Task: estimate the LDA result for rhombohedral KLaSe₂ in R-3m.
Answer: me* 0.59 m_0

Q: What does mBEEF give for orthorhombic Rb₂VCl₃F in Immm (+1.6% axial strain in the [001] direction) (remark: not the ground state)?
A: The highest spin moment of any atom is 2.701 Bohr magnetons.

Task: estimate the HISS result for tetragonal TiGeO₄ in I-4m2 (-3.6% biaxial (110) strain at constant perpendicular cell length).
Answer: theoretical band gap 4.97 eV

Task: estimate the AM05 result for NaCl-type NaBr.
Answer: cell volume per atom 27.4 A^3/atom
Experimentally, it has a volume of 26.65 Å³/atom (305 K, diffraction).

Q: What does PBEsol give for rhombohedral YNiZn₄ in R3m (remark: doubtful: the cell is unstable against strain in DFT)?
A: The C11 is 127.7 GPa, the C12 is 98.24 GPa, the C13 is 70.82 GPa, the C33 is 178.4 GPa and the C44 is 2.98 GPa.

Q: What does r²SCAN give for tetragonal Na₂ZnO₂ in I4/mmm?
A: The me* is 0.53 m_0.

Q: What does PET-OMat-S (machine-learned potential) give for rhombohedral RbSbTe₂ in R-3m (remark: without LO-TO splitting)?
A: The ω_max(Γ) is 146 cm-1.

Q: What does PBEsol give for tetragonal Hf₂Ge in I4/mcm (applied [001]–[110] shear of +3%) (remark: without LO-TO splitting)?
A: The ω_max(Γ) is 260 cm-1.